DFT (r2SCAN) gives Ti2Sn [P6_3/mmc, No. 194] (at p = 8 GPa) a volume of 17.1 A^3/atom. When Ti2Sn (P63/mmc) at ambient pressure is measured, the volume is 17.81 Å³/atom (diffraction).
SCAN gives SnSi3 [P3m1, No. 156] (at p = 4 GPa) a volume of 22.3 A^3/atom.
optB88-vdW gives ilmenite-type LiNbO3 [R-3] a volume of 11.4 A^3/atom. In the lab, LiNbO3 (R-3) shows a volume of 11.26 Å³/atom (diffraction).
vdW-DF3-opt1 predicts that Pt2CoAl3 [P4/mmm, No. 123] (under uniaxial strain of +1.5% in the [110] direction) has a volume of 13.4 A^3/atom.
optB88-vdW gives BaAuSi2P3 [P2_1/m, No. 11] a volume of 23.9 A^3/atom.
PET-OMat-S (machine-learned potential) predicts that Ta2WNb2C5 [P3m1, No. 156] has a volume of 11.4 A^3/atom.
DFT-PBEsol gives BaSr2MgO [P4/mmm, No. 123] a volume of 30.3 A^3/atom.
DFT-PBEsol predicts that Sc3Co2Ga [P4/mmm] (-2.4% uniaxial strain along [001]) has a volume of 15.7 A^3/atom.